First-principles data

At the DFT (r2SCAN) level, the (110) facet of cubic HgTe (F-43m, no. 216) (film 6.9 angstroms in thickness) shows a computed bandgap of 0.99 eV. Experimentally, bulk HgTe (F-43m) has a band gap of 0.0 eV (300 K).
At the WC level, tetragonal Li₄PH (I4₁/a, no. 88) shows a computed bandgap of 1.15 eV.
According to HSE06+D3(BJ), monoclinic In₃GaP₃As (Cm, no. 8) has a computed bandgap of 0.93 eV.
According to HSE06@PBE, a sheet of CdI2-type HfSe₂ (2 monolayers) has a computed bandgap of 1.18 eV. Experiment gives bulk HfSe2 (P-3m1) a band gap of 1.1 eV.
At the DFT (PBEsol) level, the (110) surface of C (Fd-3m) (3.8 Å film, hydrogen-capped) shows a computed bandgap of 2.77 eV. Measurements on C (diamond, Fd-3m) find a band gap of 5.45 eV (undoped).
At the hybrid DFT (HSE06) level, a (001) film of TiO₂ (roughly 9 Å in thickness, outermost O sites occupied by Se) shows a computed bandgap of 2.73 eV.
At the DFT (PBE) level, the (100) surface of RhTe2 (Pnnm) (10.8 Å film) shows a computed bandgap of 0.00 eV. In experiments on bulk RhTe2 (phase not stated), the band gap is 0 eV (a metal, no gap).
According to DFT (PBE), the (100) facet of monoclinic MgHfTiO₅ (C2/m, no. 12) (film 10.0 angstroms in thickness) has a computed bandgap of 2.57 eV.
According to HSE06@PBE, In2GaAlN4 (Cm) has a computed bandgap of 1.71 eV.
According to HSE03, the (100) facet of tetragonal Sr₂ZrSnO₆ (P4/mbm, no. 127) (film 8.7 angstroms in thickness) has a computed bandgap of 3.46 eV.
At the PBE0@PBE level, the (110) facet of orthorhombic LaSO (Cmce, no. 64) (film 10.9 angstroms in thickness) shows a computed bandgap of 3.63 eV. In the lab, LaSO (Cmce) shows an optical gap of 2.56 eV (the onset of absorption within the sulphur pairs, at an unstated temperature, by diffuse reflectance, on a powder).
At the hybrid DFT (HSE06) level, the (110) surface of KAlTi2O6 (Amm2) (4.3 Å film) shows a computed bandgap of 4.86 eV.